CaClI (space group No. 12), -3% uniaxial deformation along [001] | HISS | calculated Eg^dir 5.840 eV
Al2PSb (space group R3m), +0.75% uniaxial strain along [0001] | r2SCAN meta-GGA | calculated Eg^dir 0.956 eV
LuAlTa2O8 (space group No. 10) | DFT-LDA | calculated Eg^dir 2.230 eV
ordered Mg0.5Hg0.5Te (space group No. 31), pressure: 4 GPa | HSE06 hybrid DFT (remark: doubtful: two programs disagree under PBEsol) | calculated Eg^dir 1.633 eV
Hg2Zn2Se3Te (space group R3m) | HSE06 hybrid DFT | calculated Eg^dir 0.570 eV | orientationally averaged effective hole mass (harmonic average) 0.145 m₀
Y3AlN4 (space group No. 160) | HISS | calculated Eg^dir 3.773 eV
Tl2GeSeTe (space group No. 11) | revM06 | calculated Eg^dir 2.331 eV
Sc3In2GaN6 (space group No. 156) | HSE06 hybrid DFT | calculated Eg^dir 2.271 eV
TiSi3C4 (space group No. 38), +1.5% uniaxial deformation along [010] | DD-r²SCANH | calculated Eg^dir 2.494 eV
Pb3SnO6 (space group No. 148), pressure: 3 GPa | r2SCAN meta-GGA | calculated Eg^dir 1.970 eV
Na2AuCuSe2 (space group No. 12) | DFT (PBEsol) | calculated Eg^dir 0.799 eV
InAl2P3 (space group No. 156), (0001) plane strained biaxially by +1%, remaining dimensions unchanged | r2SCAN meta-GGA | calculated Eg^dir 2.351 eV
ordered Ba0.5Ca0.5AgP (space group No. 164) | r2SCAN meta-GGA | calculated Eg^dir 0.728 eV
AlSnSe3 (space group No. 162) | HSE06+D3(BJ) | calculated Eg^dir 1.629 eV
Rb2TlI3 (space group No. 71), (001) plane strained biaxially by +1.5%, remaining dimensions unchanged | evGW0@r²SCAN | calculated Eg^dir 5.758 eV
Be2Zn3SSe4 (space group No. 160) | M06-SX | calculated Eg^dir 3.264 eV
LaGaSe2 (space group No. 4), biaxially strained by +1% in the (001) plane | HSE06 hybrid DFT | calculated Eg^dir 1.301 eV | E_strained − E_unstrained 1.873 meV atom⁻¹ | direction-averaged in-plane stress σip (positive for tension) 1.183 GPa
BaCd3Se4 (space group No. 194) | r²SCAN+D4 | calculated Eg^dir 1.017 eV
Cd3Zn5S8 (space group P3m1), on the lattice of Mg3Zn5S8 | PBEsol+D3 | calculated Eg^dir 1.330 eV
TeO3 (space group No. 167), biaxially strained by +1.6% in the (10-10) plane | TPSS | calculated Eg^dir 1.413 eV
In2AlSb3 (space group No. 20) | HSE12 | calculated Eg^dir 1.130 eV
As2SnSe5 (space group No. 1), at the lattice parameters of Sb2SnSe5 | B3PW91 | calculated Eg^dir 2.103 eV
MgCd2S3 (space group No. 156), biaxially strained by -2% in the (0001) plane | HISS | calculated Eg^dir 2.937 eV
Zn2Ga3ScO8 (space group No. 166) | HSE06 hybrid DFT | calculated Eg^dir 4.495 eV
MgCd2Se2Te (space group No. 44), at the lattice parameters of MgZn2Se2Te | HSE06 hybrid DFT | calculated Eg^dir 2.364 eV
RbCdP (space group No. 187), at the lattice parameters of CsCdP | M11 | calculated Eg^dir 4.415 eV
ordered Cd0.625Zn0.375Se0.5Te0.5 (space group No. 160) | HSEsol | calculated Eg^dir 0.754 eV
Cd3Hg2S4Te (space group Imm2), -3% biaxial strain in the (100) plane | HISS+SOC | calculated Eg^dir 0.998 eV | E_strained − E_unstrained 13.83 meV atom⁻¹ | direction-averaged in-plane stress σip (positive for tension) -2.738 GPa
ordered Mg0.5Cd0.5Se (space group No. 115) | DD-RSH-CAM | calculated Eg^dir 2.905 eV
Zn5SSe4 (space group R3m) | r²SCANh | calculated Eg^dir 2.517 eV [experimental value: ZnS0.2Se0.8 (P63mc): band gap 2.84 eV (nanostructure, UV-vis absorption edge)]
ordered Mg0.5Cd0.5Se0.5Te0.5 (space group No. 160) | HSE06 hybrid DFT | calculated Eg^dir 1.797 eV
CdMg3ZnS2Te3 (space group Cm) | HISS | calculated Eg^dir 2.587 eV